Simulation summary

VRuCo2 (P4/mmm) was studied in HISS, where its density of states within about 0.4 eV of the Fermi level equals 0.490 states/eV per atom and its highest zone-centre vibration of the computed cell equals 326.4 cm⁻¹. Within PBEsol+DMFT, RuAl2 (I4/mmm, No. 139) is found to have a largest lasting moment of a d shell in the paramagnet of 0.027 μB, a largest instantaneous moment of a d shell of 1.383 μB and a mass enhancement of the quasiparticles of 1.093. Within SCAN, PdSb2 (Pnnm, No. 58) is found to have a density of states within about 0.2 eV of the Fermi level of 0.354 states/eV per atom. Within r2SCAN+rVV10, Ti3S2Se4 (P-3m1) is found to have an energy of formation of -1.40 eV/atom. Zr2PbGeS6Se2 (Cm) (at 6 GPa) was studied in rVV10, where its volume equals 21.1 Å³/atom. MgHg4S3Te2 (R3m, No. 160) was studied in r²SCAN, where its lowest optical phonon at the zone centre (negative if imaginary) equals 15.74 cm⁻¹. CdZnSi2Sb3P (P1, No. 1) was studied in DFT-LDA, where its volume equals 25.4 Å³/atom. Within HSE, Cs2SnSb2 (Ibam, No. 72) is found to have an energy of formation of -0.46 eV/atom. Sc2GeTe (R-3m, No. 166) was studied in GGA-PBEsol, where its elastic constant C13 equals 53.70 GPa, its elastic constant C33 equals 114.7 GPa, its elastic constant C44 equals 58.66 GPa, its Drude plasma energy (mean over directions) equals 2.761 eV, its Drude plasma energy (in the basal plane) equals 2.816 eV and its Drude plasma energy (along c) equals 2.647 eV. EuGe2-type BaSi2 was studied in r²SCAN, where its bulk modulus equals 55 GPa. When BaSi2 (Pnma) is measured, the bulk modulus is 27.9 GPa. Co2CuAl (I4/mmm, No. 139) was studied in HSE (remark: doubtful: the cell isn't fully relaxed), where its density of states within about 0.2 eV of the Fermi level equals 0.319 states/eV per atom, its spin polarisation near the Fermi level equals -23.47 %, its elastic constant C11 equals -236.0 GPa, its elastic constant C12 equals 485.7 GPa, its elastic constant C13 equals 189.8 GPa and its elastic constant C33 equals -170.6 GPa. NbMo4Pt2Al (P-4m2) was studied in vdW-DF-cx, where its density of states within about 0.2 eV of the Fermi level equals 0.830 states/eV per atom. Within HSE, Cd2PbS2Te (P3m1) is found to have a computed band gap of 1.22 eV. Zr2TaVN4 (P3m1, No. 156) was studied in PBEsol+DMFT, where its computed band gap equals 0.00 eV. Within GGA-PBEsol, PbGe2Te3 (Cm, No. 8) (remark: without LO-TO splitting) is found to have a top optical phonon of 139 cm-1. Within r²SCAN, Ba2SnTe3 (P-3m1, No. 164) is found to have a computed smallest direct gap of 1.697 eV. SrLaRh2N2 (P-4m2, No. 115) was studied in PET-OMat-S (machine-learned potential), where its bulk modulus equals 104 GPa. Ag2Al2SSe3 (C2) (+3.6% uniaxial strain along [100]) was studied in GGA-PBEsol (remark: without LO-TO splitting), where its top optical phonon equals 397 cm-1. Rh3In (Pm-3m, No. 221) was studied in r²SCAN, where its density of states within about 0.2 eV of the Fermi level equals 1.029 states/eV per atom, its mean Fermi velocity equals 3.251 10⁵ m/s, its Drude plasma energy (mean over directions) equals 5.089 eV and its resistivity times mean free path, ρλ (mean over directions) equals 8.298 10⁻¹⁶ Ω m². AlBNP (P3m1, No. 156) (uniaxially strained by -3% along [1-100], zero transverse strain) was studied in r²SCAN, where its energy relative to the unstrained cell equals 13.46 meV/atom and its uniaxial stress, positive in tension equals -12.55 GPa. SrAgIn2 (R3m) was studied in MS0, where its energy of formation equals -0.39 eV/atom. magnesite (MgCO3) (+1.5% biaxial strain in (0001), no Poisson relaxation) was studied in GGA-PBEsol, where its mean electron mass equals 1.15 m_e. Within OFR2, Sn3Te2I2 (C2/m, No. 12) is found to have a volume of 36.0 Å³/atom. SnPbGe2 (Pmc21) (+1.6% biaxial strain in the (001) plane) was studied in r²SCAN, where its longest distance from Sn to its first shell of neighbours equals 2.696 Å and its strain normal to the (001) plane equals -0.571 %.